Computed values

AM05 run on MgHfH3 (Cmcm) (remark: doubtful: the k-mesh, or the interpolation on it, may be too coarse) finished: density of states within about 0.2 eV of the Fermi level = 0.238 states/eV per atom
LDA (VWN) run on barium yttrium manganese oxide (BaYMn2O5) (P4/mmm), uniaxially strained by +2.4% along [001] (remark: not the ground state) finished: density of states within about 0.2 eV of the Fermi level = 0.347 states/eV per atom, spin polarisation near the Fermi level = 3.78 %, largest spin moment on one atom = 3.291 μB [expt.: unstrained BaYMn2O5 (P4/nmm): ordered moment 2.91 μB (for Mn, powder neutron diffraction)]
revPBE run on CaNiOS (Pmmm) finished: density of states within about 0.2 eV of the Fermi level = 0.544 states/eV per atom, mean Fermi velocity = 3.623 10⁵ m/s, spin polarisation near the Fermi level = -60.11 %, largest spin moment on one atom = 0.693 μB
DFT (LDA) run on CoNiGeSi (P4mm), +3% biaxial strain in the (100) plane finished: density of states within about 0.2 eV of the Fermi level = 0.497 states/eV per atom, mean Fermi velocity = 3.331 10⁵ m/s, energy relative to the unstrained cell = 8.352 meV/atom, mean in-plane stress, positive in tension = 3.494 GPa
rVV10 run on cobalt cadmium hydride (CoCdH3) (Cmcm), under 4 GPa pressure finished: density of states within about 0.2 eV of the Fermi level = 0.155 states/eV per atom
DFT-PBE run on B2 AuZn (Pm-3m) finished: density of states within about 0.2 eV of the Fermi level = 0.241 states/eV per atom, mean Fermi velocity = 15.22 10⁵ m/s
LAK run on TiTa3Mo4 (Cmm2) finished: density of states within about 0.2 eV of the Fermi level = 0.893 states/eV per atom
SCAN run on tantalum vanadium telluride (TaVTe8) (P422), +3.6% (110) biaxial strain finished: density of states within about 0.2 eV of the Fermi level = 0.237 states/eV per atom, spin polarisation near the Fermi level = -27.30 %, largest spin moment on one atom = 1.696 μB
r2SCAN+rVV10 run on GePt2Si (Pmn2_1) finished: density of states within about 0.2 eV of the Fermi level = 0.233 states/eV per atom
revPBE run on palladium platinum cobalt oxide (PdPtCo2O4) (C2/m) finished: density of states within about 0.2 eV of the Fermi level = 0.191 states/eV per atom
LDA+U run on WVO4 (I-4m2) finished: density of states within about 0.2 eV of the Fermi level = 0.308 states/eV per atom
r2SCAN+rVV10 run on lead germanide (PbGe) (F-43m), +1.6% [111] uniaxial strain, lateral dimensions fixed finished: density of states within about 0.2 eV of the Fermi level = 0.147 states/eV per atom, energy relative to the unstrained cell = 2.076 meV/atom, uniaxial stress, positive in tension = 1.321 GPa
rev-vdW-DF2 run on HfTiSe4 (P-3m1), +3% uniaxial strain along [11-20], other dimensions held finished: density of states within about 0.2 eV of the Fermi level = 0.212 states/eV per atom, energy relative to the unstrained cell = 6.661 meV/atom, uniaxial stress, positive in tension = 3.118 GPa
revTPSS run on intermetallic MgMo4Al (C2/m) finished: density of states within about 0.2 eV of the Fermi level = 0.761 states/eV per atom
DFT-PBEsol run on intermetallic Ni2Cu3 (R-3m), uniaxially strained by +1% along [0001] finished: density of states within about 0.2 eV of the Fermi level = 0.684 states/eV per atom, spin polarisation near the Fermi level = -12.63 %, energy relative to the unstrained cell = 1.027 meV/atom, uniaxial stress, positive in tension = 2.840 GPa
DFT-PBE run on intermetallic Mo3Ir (Pmm2) finished: density of states within about 0.2 eV of the Fermi level = 1.060 states/eV per atom
PBE+D3(BJ) run on strontium tin telluride (SrSnTe3) (P6_3/mmc) finished: density of states within about 0.2 eV of the Fermi level = 0.714 states/eV per atom
DFT-r2SCAN run on MoReS2Se2 (P-6m2), +2.4% (0001) biaxial strain finished: density of states within about 0.2 eV of the Fermi level = 0.523 states/eV per atom
DFT-PBEsol run on D022 TaPd3 (I4/mmm) finished: density of states within about 0.2 eV of the Fermi level = 0.354 states/eV per atom, mean Fermi velocity = 5.329 10⁵ m/s, Drude plasma energy (mean over directions) = 4.459 eV, Drude plasma energy (in the basal plane) = 4.658 eV, Drude plasma energy (along c) = 4.032 eV, resistivity times mean free path, ρλ (mean over directions) = 14.94 10⁻¹⁶ Ω m²
DFT (LDA) run on niobium disulfide (NbS2), two-dimensional (2D) nanosheet, uniaxially strained in-plane by +1.5%, normal to a shortest lattice vector finished: density of states within about 0.2 eV of the Fermi level = 0.884 states/eV per atom
DFT-PBEsol run on intermetallic Co3Cu (I4/mmm), +0.8% (110) biaxial strain finished: density of states within about 0.2 eV of the Fermi level = 1.271 states/eV per atom, mean Fermi velocity = 2.475 10⁵ m/s, spin polarisation near the Fermi level = -74.57 %, largest spin moment on one atom = 1.718 μB, energy relative to the unstrained cell = 1.389 meV/atom, mean in-plane stress, positive in tension = 3.017 GPa
DFT-PBE run on tantalum niobium carbide (TaNb3C4) (P-6m2) finished: density of states within about 0.2 eV of the Fermi level = 0.499 states/eV per atom
DFT (LDA) run on CrSSe (P3m1), -3% biaxial strain in the (0001) plane finished: density of states within about 0.2 eV of the Fermi level = 0.649 states/eV per atom, mean Fermi velocity = 2.787 10⁵ m/s, spin polarisation near the Fermi level = 78.58 %, largest spin moment on one atom = 2.196 μB
AM05 run on AuAg3In3Ga (Amm2), -3% biaxial strain in the (010) plane finished: density of states within about 0.2 eV of the Fermi level = 0.309 states/eV per atom, energy relative to the unstrained cell = 7.448 meV/atom, mean in-plane stress, positive in tension = -2.139 GPa